Computed values

With r²SCAN+rVV10, we obtain for Mn2Li8ON4 in I4/m a largest site-resolved magnetic moment of 1.83 Bohr magnetons, a saturation magnetic polarisation Js of 0.00 T and a lowest energy among non-FM spin configurations, referenced to FM of -58 meV per magnetic atom.
Calculations on PdNiRb2F6 in P4/mmm with r²SCAN+U yield a largest site-resolved magnetic moment of 1.72 Bohr magnetons, a saturation magnetic polarisation Js of 0.00 T and a lowest energy among non-FM spin configurations, referenced to FM of -216 meV per magnetic atom.
With PBEsol, we obtain for BeCuIr2Tb2 in C2/m a Hubbard-I promotion energy of an f electron into empty conduction states of 1.9 eV.
Calculations on Rb2GeTe5 in I4/mcm with r²SCAN+rVV10 yield a bulk modulus of 20 GPa.
With r²SCAN+rVV10, we obtain for Al3YC3 in P63/mmc a ΔEf of -0.45 eV/atom.
With PBE, we obtain for Pb3IF5 in P21/m a magnetization M of 0.00 Bohr magnetons per atom.
With r²SCAN+rVV10, we obtain for rock-salt CsBr in Fm-3m an atomic volume of 47.1 A^3/atom.
With Slack's formula on r²SCAN's elastic constants, we obtain for BiY3O4Br4 in P4mm a lattice thermal conductivity estimated with the Slack equation at 300 K of 2.1 W/m-K.
Calculations on NbCsI6 in F-43m with r²SCAN+rVV10 yield an atomic volume of 46.0 A^3/atom.
With HSE06, we obtain for K3Ta3O6(BO3)2 in P-62m an atomic volume of 13.1 A^3/atom. In experiments on it, the volume is 13.02 Å³/atom (diffraction).
Calculations on Li4Ni2CoAlO8 in P-1 with r2SCAN yield an atomic volume of 8.2 A^3/atom.
With PBE, we obtain for AgScO2 in P63/mmc an atomic volume of 14.1 A^3/atom.
With r²SCAN+U, we obtain for Zr2Fe2Li4O9 in Pmma an atomic volume of 11.0 A^3/atom.
With r²SCANh, we obtain for AgClF in Cmmm a largest site-resolved magnetic moment of 0.59 Bohr magnetons, a saturation magnetic polarisation Js of 0.19 T and a lowest energy among non-FM spin configurations, referenced to FM of 6 meV per magnetic atom.
With r2SCAN, we obtain for Zn2RbPS in I4mm a calculated minimum vertical gap between the valence and conduction bands of 2.14 eV.
With r²SCAN+U, we obtain for CrRb2O3 in Cmcm an atomic volume of 19.9 A^3/atom.
With a test of r²SCAN's magnetic order (no splitting calculated), we obtain for RuGaO4 in P2/c an average altermagnetic spin splitting (HSE06) of 0.000 eV.
Calculations on OsReB4 in Pmma with PBE yield a magnetization M of 0.00 Bohr magnetons per atom.
With r2SCAN, we obtain for IrSeBr in P63mc an atomic volume of 24.2 A^3/atom.
Calculations on Ti3C2O2 in R-3m with r²SCAN+rVV10 yield an atomic volume of 10.8 A^3/atom.
With r²SCAN+rVV10, we obtain for SrCsBrCl2 in P4/mbm an atomic volume of 36.6 A^3/atom.
Calculations on CrB-type strontium monosilicide in Cmcm with r2SCAN yield a ΔEf of -0.55 eV/atom. Measurements on it find a formation enthalpy of -103.4 kJ/mol (powder, 298 K, Knudsen effusion mass spectrometry and weight loss).
With HSE06, we obtain for ZnCs3Br5 in I4/mcm a calculated VBM–CBM gap of 5.06 eV.
Calculations on TcCdBr6 in P312 with r²SCAN+rVV10 yield a magnetization M of 0.00 Bohr magnetons per atom.
Calculations on hexagonal dinickel phosphide with r2SCAN yield a calculated VBM–CBM gap of 0.00 eV. When Ni2P (P-62m) is measured, the band gap is 0 eV (metallic, no gap).
With HSE06, we obtain for thulium trihydroxide in Cc (remark: 4f levels left out) a calculated minimum vertical gap between the valence and conduction bands of 6.86 eV.
With r²SCAN+rVV10, we obtain for V2Mn2Mg3O8 in C2/m a ΔEf of -2.55 eV/atom.
With r2SCAN, we obtain for MgCeF6 in Fm-3m a density ρ of 3.24 g cm⁻³, a decomposition energy (negative if stable) of 40 meV per atom and a cohesive energy of 5.26 eV/atom.
With PBE, we obtain for Re3V in Pm-3n a ΔEf of 0.01 eV/atom.
With r2SCAN, we obtain for Cs2AgCuO2 in P21/c a density ρ of 4.78 g cm⁻³, a decomposition energy (negative if stable) of 14 meV per atom and a cohesive energy of 3.26 eV/atom.
With r2SCAN, we obtain for copper tantalum telluride in P-43m an atomic volume of 26.6 A^3/atom.
Calculations on lutetium orthoaluminate in R-3c with r²SCAN+D3 yield a magnetization M of 0.00 Bohr magnetons per atom.